{"compound": "Rb2Na2BaP2", "space_group": "R-3m, rhombohedral", "method": "r2SCAN+rVV10", "volumetric mass density [g/cc]": 2.96, "decomposition energy ΔEd (compound minus competing phases) [meV atom⁻¹]": 60, "crystal binding energy relative to isolated atoms [eV/atom]": 2.47}
{"compound": "ordered In0.2Al0.8P", "space_group": "I-4, tetragonal", "method": "r2SCAN+rVV10", "me* [m_0]": 0.35}
{"compound": "indium(I) bromide", "space_group": "Cmcm, orthorhombic", "measured": "static permittivity = 34.7", "method": "r2SCAN+rVV10", "total (electronic + ionic) dielectric constant": 46.2}
{"compound": "YTa2O6", "space_group": "Pmn2_1, orthorhombic", "method": "r2SCAN", "volume per atom [Å³ per atom]": 12.9}
{"compound": "NaAlSiO4", "space_group": "P21/c", "measured": "NaAlSiO4 (P32): volume = 13.44 Å³/atom (300 K, diffraction)", "method": "r2SCAN+rVV10", "volume per atom [Å³ per atom]": 13.7}
{"compound": "Be2(NO2)F5", "space_group": "C2, monoclinic", "method": "optB86b-vdW", "calculated energy gap [eV]": 2.98}
{"compound": "Cs2PdI6", "space_group": "I4/mmm", "method": "r2SCAN+rVV10", "volume per atom [Å³ per atom]": 40.2}
{"compound": "RbAgBi2O4", "space_group": "P-3m1, trigonal", "method": "DD-r2SCANH with spin-orbit coupling", "calculated energy gap [eV]": 1.84}
{"compound": "orthorhombic potassium cyanide", "space_group": "Pmmn, orthorhombic", "system": "gap: G0W0", "method": "the Bethe-Salpeter equation (on r2SCAN's bands, from G0W0's gap)", "calculated energy of the lowest optically active exciton (with Eg from G0W0) [eV]": 6.43}
{"compound": "GaTeCl", "space_group": "Pmn2_1, orthorhombic", "method": "HSE06", "calculated energy gap [eV]": 3.07}
{"compound": "Ti3Se4", "space_group": "C2/m, monoclinic", "method": "r2SCAN", "formation enthalpy [eV/atom]": -1.36}
{"compound": "Na2PtS2", "space_group": "Cmc2_1, orthorhombic", "method": "r2SCAN+rVV10", "volume per atom [Å³ per atom]": 19.6}